DFT results

Q: What does r2SCAN meta-GGA give for WO3 (P-421m) (remark: doubtful)?
A: The hole eff. mass (directional harmonic avg.) is 1.648 m₀.

Q: What does PBE+U give for Ag$_{2}$Cr$_{5}$Ge$_{4}$O$_{14}$ (P1)?
A: The cell volume per atom is 14 Å³ per atom.

Q: What does revPBE give for NaYBi (I4/mmm) (-4.5% biaxial strain in the (001) plane)?
A: The DOS within ~0.2 eV of E$_{F}$ is 0.570 states/eV per atom, the total energy per atom referenced to zero strain is 42.92 meV atom⁻¹ and the average in-plane stress (tensile positive) is -5.123 GPa.

Q: What does r²SCAN+rVV10 give for VSnS$_{4}$ (P$\bar{3}$m1) (remark: doubtful)?
A: The DOS within ~0.2 eV of E$_{F}$ is 0.303 states/eV per atom and the spin polarisation near the Fermi level is 91.81 %.

Task: estimate the DFT (PBE) result for Sn$_{2}$GeSeTe$_{2}$ (P3m1) (remark: doubtful: it includes the strain energy of another functional's geometry).
Answer: formation enthalpy -0.2 eV atom⁻¹

Task: estimate the DFT (PBEsol) result for InAl$_{3}$As$_{4}$ (Amm2) (-1.5% biaxial strain in the (010) plane).
Answer: total energy per atom referenced to zero strain 4.653 meV atom⁻¹ and average in-plane stress (tensile positive) -2.055 GPa

Task: estimate the HSE06@PBE result for tantalum pentoxide (Cmmm).
Answer: calculated direct gap E$_{g}$,dir 4.596 eV
As measured, Ta2O5 (Amm2) has a band gap of 4.0 eV (powder, diffuse reflectance).

Q: What does PBE+U give for Sr$_{3}$V$_{2}$ReO$_{9}$ (C2)?
A: The cell volume per atom is 13 Å³ per atom.

Task: estimate the DFT (PBE) result for PtGe2 (P6/mmm).
Answer: formation enthalpy 0.2 eV atom⁻¹

Task: estimate the DFT (PBEsol) result for CsRbPb$_{2}$Cl$_{6}$ (P4/mmm).
Answer: hole eff. mass (directional harmonic avg.) 0.168 m₀

Task: estimate the DFT (PBEsol) result for FeCoPdNi (P4mm) (remark: doubtful).
Answer: average v$_{F}$ 2.477 10⁵ m/s

Q: What does GFN1-xTB (tight binding) give for Ge$_{3}$Si$_{5}$ (Cm) (at 8 GPa)?
A: The cell volume per atom is 21 Å³ per atom.